Simulation summary

Calculations on Pb₂TiSnO₆ in P4/mmm (at 9 GPa) with DFT-PBEsol yield a calculated band gap of 1.79 eV.

As measured, Y2O3 (Ia-3) has a volume of 14.89 Å³/atom (diffraction). Calculations on Y₂O₃ in R3̄c with SevenNet-l3i5 (machine-learned potential) yield a mean atomic volume of 15.0 Å³ per atom.

Calculations on GaBNP in P-6m2 (+1.2% biaxial strain in the (0001) plane) with RPBE+D3 yield an E_strained − E_unstrained of 7.329 meV per atom and a half-trace of the in-plane stress tensor (compression negative) of 6.380 GPa.

Experiment gives unstrained Ba2CaWO6 (I4/m) a band gap of 3.6 eV (powder, diffuse reflectance). With HSE06@PBE, we obtain for Ba₂CaWO₆ in I4/m (+2.4% biaxial strain in the (110) plane) a calculated band gap of 4.64 eV.